Calculated properties

1. As2I2ScV (space group Cm): vdW-DF-cx net magnetization 0.33 μB/atom
2. C2GeSi2Sn (space group P3m1): MS2 (remark: doubtful: it includes the strain energy of another functional's geometry) E_f 0.12 eV atom⁻¹
3. ThFe2 (space group Fd-3m): DFT (PBEsol) (remark: without LO-TO splitting) highest optical phonon frequency at Γ 257 cm^-1
4. barium strontium titanium oxide (Ba2SrTi3O9) (space group Cmmm), pressure: 16 GPa: CHGNet 0.3.0 (machine-learned potential) mean atomic volume 11.9 Å³ per atom
5. calcium zirconium titanium oxide (Ca2ZrTiO6) (space group P4mm): DFT (PBEsol) calculated band gap 2.26 eV
6. MnFe5 intermetallic (space group P2/m), +0.5% isotropic strain within the (010) plane: MEAM (force field) E(ε) − E(0) 0.595 meV/atom, average in-plane normal stress (+ tensile, − compressive) 1.609 GPa
7. FePt2Pd intermetallic (space group Pmmm): EAM (force field) (remark: without LO-TO splitting) highest optical phonon frequency at Γ 215 cm^-1
8. AgIn5Te8 (space group C2): PET-OMat-S (machine-learned potential) mean atomic volume 37.1 Å³ per atom
9. CuPt-ordered InAlP2 (space group R3m): PBE+SOC calculated minimum vertical band gap 1.595 eV; vs observed: In0.5Al0.5P (zincblende random alloy, F-43m): smallest direct gap 2.6 eV (film, low-temperature optical absorption)
10. CdAu2Sn intermetallic (space group F-43m): DFT-LDA (remark: doubtful: it includes the strain energy of another functional's geometry) E_f 0.04 eV atom⁻¹
11. Pt2Se4Te2V (space group P-3m1), +2% isotropic strain within the (0001) plane: PBE+D3(BJ) mean atomic volume 21.9 Å³ per atom
12. Nb3AsP2 (space group Cm), +2.25% biaxial strain in the (001) plane: DFT (PBE) lattice parameter a 12.29 angstrom, length of lattice vector b 3.475 angstrom, lattice parameter c 9.958 angstrom, mass density 6.774 g/cm^3, mean nearest-neighbour (NN) spacing 2.566 angstrom, shortest bond length from P to its first coordination sphere 2.527 angstrom
13. MgZn3O4 (space group P3m1): r2SCAN meta-GGA calculated band gap 1.67 eV; vs observed: Mg0.25Zn0.75O (alloy, wurtzite, P63mc): band gap 3.8 eV (film, 300 K, optical absorption)
14. CCd3Te (space group Pmmm): MACE-MPA-0 (machine-learned potential) (remark: doubtful: it relaxed to a cell whose proportions differ from the given one's by over 8%) lowest zone-centre optic mode frequency (negative when imaginary) 25.40 cm^-1
15. tantalum niobium tungsten oxide (Ta2NbWO8) (space group Imm2): r2SCAN meta-GGA D(E) averaged from about 0.4 eV below to about 0.4 eV above EF 0.369 states/eV per atom
16. Mo2Ni intermetallic (space group P-3m1): MACE-MPA-0 (machine-learned potential) mean atomic volume 14.5 Å³ per atom
17. LuYAl2O6 (space group R32), +1% biaxial strain in the (0001) plane: DFT (PBE) mean atomic volume 10.4 Å³ per atom
18. lanthanum bismuth iron oxide (LaBi3Fe4O12) (space group Pm): r2SCAN meta-GGA max. atomic spin moment ms 4.010 μB
19. indium gallium oxide (InGaO3) (space group R3c), uniaxial [0001] strain of +1.5%: DFT (PBEsol) E(ε) − E(0) 1.481 meV/atom, σ_uniaxial (tensile > 0) 2.869 GPa
20. V3Cr2C (space group P4132): DFT (PBE) net magnetization 0.00 μB/atom
21. rock-salt VC (space group Fm-3m), at 20 GPa: DFT (PBEsol) lattice parameter a 4.042 angstrom, mass density 6.333 g/cm^3, mean nearest-neighbour (NN) spacing 2.021 angstrom, shortest bond length from C to its first coordination sphere 2.021 angstrom, maximum first-shell bond length around carbon 2.021 angstrom, volume change -5.302 %; vs observed: VC (B1, Fm-3m) at ambient pressure: a = 4.165 Å; VC (Fm-3m) at ambient pressure: density 5.77 g/cm³ (specific gravity)
22. ruthenium cobalt silicide (RuCo3Si8) (space group Cmmm), -0.75% isotropic strain within the (001) plane: DFT (PBEsol) D(E) averaged from about 0.4 eV below to about 0.4 eV above EF 0.391 states/eV per atom, average in-plane normal stress (+ tensile, − compressive) -1.998 GPa
23. cubic O3SrTi (space group Pm-3m), +1% isotropic strain within the (001) plane: r2SCAN meta-GGA calculated minimum vertical band gap 2.545 eV; vs observed: unstrained O3SrTi (cubic perovskite, Pm-3m): smallest direct gap 3.77 eV (single crystal, 300 K, spectroscopic ellipsometry)
24. yttrium indium nitride (YIn4N5) (space group I4/m): DFT (PBEsol) harmonic average of the effective mass of holes over crystal directions 0.563 m₀